DFT results

* copper rhenium oxide CuReO4 in No. 14: r²SCAN+U+rVV10 mean surface energy of the equilibrium morphology 0.44 J m-2, percentage of total facet area from the dominant form in the equilibrium morphology 37 %, flatness of the equilibrium crystal habit 1.65, elongation of the equilibrium crystal habit 1.12, sphericity of the Wulff shape 0.88, ΔEf (5 nm particle) -1.427 eV atom⁻¹
* TiRh3Al2 in Cmme: r²SCAN-L formation energy per atom -1.01 eV atom⁻¹
* scandium vanadium oxide ScVO4 in No. 13: r2SCAN compression modulus 159 GPa [measured: ScVO4 (zircon, I41/amd): bulk modulus 178 GPa (300 K, high-pressure powder XRD)]
* Y3Zr3AuBi2 in P-62m, face: (0 0 1): r²SCAN, with faces that a learned potential relaxed and DFT didn't energy of formation of a 5 nm nanocrystal based on surface slabs optimised with an ML potential instead of DFT -0.321 eV atom⁻¹